r²SCAN+SOC run on tetragonal Ag4AlCa5 (space group P4/mmm) finished: volume = 25.1 Å³/atom
CAM-B3LYP run on monoclinic CaCs2Mn2Te4 (space group C2/m) finished: theoretical band gap = 5.74 eV
r²SCAN+SOC run on KBe4As3 (space group P4/mmm) finished: hole mass (harmonic mean over directions) = 0.270 m_e
DFT-r2SCAN run on zircon-type lanthanum vanadate, +2.25% equibiaxial strain in (001) finished: energy relative to the unstrained cell = 8.008 meV/atom, mean in-plane stress, positive in tension = 3.799 GPa
PET-OMat-S (machine-learned potential) run on orthorhombic Cu2SeSnTe3Zn (space group Ama2) finished: lowest optical phonon at the zone centre (negative if imaginary) = 36.71 cm⁻¹
DFT-PBEsol run on cubic Ba2FeO6Pt (space group Fm-3m) finished: magnetic moment = 0.53 μB/atom
HSE06+D3(BJ) run on triclinic C8H7BrO2Ru (space group P-1) finished: theoretical band gap = 3.83 eV
DFT-r2SCAN run on monoclinic Ag2F14Hf2Zn (space group C2/m), 7.5 GPa finished: electron effective mass = 1.73 m_e
r²SCAN+rVV10 run on monoclinic As2Br2SSe (space group Pm) (remark: doubtful) finished: electron effective mass = 0.43 m_e
OFR2 run on tetragonal LuP5Y4 (space group I4/m) finished: theoretical band gap = 0.00 eV
DFT-PBEsol run on Cd3Zn2Se4Te (space group Imm2) finished: hole mass (harmonic mean over directions) = 0.490 m_e, shear modulus (Hill average) = 18.97 GPa, Young's modulus (Hill average) = 50.79 GPa, Poisson's ratio (Hill average) = 0.339, longitudinal speed of sound in a polycrystal = 3.702 km/s
DFT-r2SCAN run on triclinic F6GaPd (space group P-1) finished: volume = 12.1 Å³/atom
DFT-PBEsol run on orthorhombic O5PdRaSr2 (space group Immm), under uniaxial strain of -0.8% in the [010] direction finished: density of states within about 0.2 eV of the Fermi level = 0.437 states/eV per atom, energy relative to the unstrained cell = 0.578 meV/atom, uniaxial stress, positive in tension = -1.330 GPa
DFT-PBEsol run on hexagonal O2SSbZr4 (space group P-6m2) finished: elastic constant C33 = 269.5 GPa, elastic constant C44 = 87.36 GPa, Poisson's ratio (Hill average) = 0.326, longitudinal speed of sound in a polycrystal = 5.748 km/s, transverse speed of sound in a polycrystal = 2.923 km/s, elastic Debye temperature = 389.4 K
vdW-DF2 run on orthorhombic germanium monosulfide (space group Pnma), +1.8% shear deformation between [100] and [010] finished: electron effective mass = 0.44 m_e
AM05 run on monoclinic NaO3Ru (space group P21/m) finished: magnetic moment = 0.20 μB/atom
SOGGA run on tetragonal Al5RhTa (space group P4/mmm) finished: lowest optical phonon at the zone centre (negative if imaginary) = 127.2 cm⁻¹
DFT-PBEsol run on triclinic CaGe2O5, +1% equibiaxial strain in (010) finished: volume = 11.5 Å³/atom [measured: unstrained CaGe2O5 (P-1): volume 11.35 Å³/atom (diffraction)]
HSEsol+SOC run on Lu2Rh5B4 (space group Fmmm) finished: density of states within about 0.4 eV of the Fermi level = 0.226 states/eV per atom
DFT-HSE06 run on triclinic B3CsS5 (space group P1), under uniaxial strain of +1.5% in the [100] direction finished: volume = 24.3 Å³/atom
HSEsol run on NbMoCdC (space group P-3m1) finished: density of states within about 0.2 eV of the Fermi level = 0.439 states/eV per atom
DFT-r2SCAN run on tetragonal MoNb6Ru (space group I4/mmm), +1.2% shear deformation between [110] and [001] finished: density of states within about 0.2 eV of the Fermi level = 0.619 states/eV per atom, energy relative to the unstrained cell = 0.449 meV/atom, shear stress = 0.773 GPa
PET-MAD-S 1.6 (machine-learned potential) run on trigonal AsN5Sc6 (space group P31m), +1% equibiaxial strain in (0001) finished: energy relative to the unstrained cell = 0.949 meV/atom, mean in-plane stress, positive in tension = 0.954 GPa
DFT-HSE06 run on Ag2Cu2Zn (space group R-3m), on the lattice of Pt2Cu2Zn finished: density of states within about 0.2 eV of the Fermi level = 0.233 states/eV per atom
DFT-r2SCAN run on tetragonal AuBi2Ni9 (space group P4/mmm) finished: theoretical band gap = 0.00 eV
DFT (LDA) run on rhombohedral CdI6K2Sn (space group R3), -2% equibiaxial strain in (0001) finished: theoretical smallest direct gap = 1.573 eV
PBEsol+DMFT run on Ta7V (space group Pmmm), -1.6% biaxial strain in the (100) plane finished: theoretical band gap = 0.00 eV
DFT-HSE06 run on tetragonal AuZn5 (space group P4/mmm) (remark: doubtful: it includes the strain energy of another functional's geometry) finished: formation energy = -0.02 eV/atom
PET-OMat-S (machine-learned potential) run on rhombohedral AsGa2In5Sb6 (space group R3m) (remark: without LO-TO splitting) finished: highest zone-center phonon = 224 cm-1
DD-r²SCANH run on beta-indium monoselenide, under uniaxial strain of +1% in the [0001] direction finished: theoretical smallest direct gap = 1.645 eV [measured: InSe (P63/mmc): band gap 1.34 eV (as the energy of the lowest free exciton, at 17 K, by optical absorption, on a single crystal)]
DFT (LDA) run on rhombohedral Sb2SiTe4 (space group R-3m), R-3m configuration, 20% heteroatomic pairs finished: density of states within about 0.4 eV of the Fermi level = 0.365 states/eV per atom
DFT-r2SCAN run on cubic As3B4P (space group P-43m) finished: Poisson's ratio (Hill average) = 0.133, Vickers hardness (empirical estimate) = 21.91 GPa, longitudinal speed of sound in a polycrystal = 8.524 km/s, transverse speed of sound in a polycrystal = 5.548 km/s, elastic Debye temperature = 767.1 K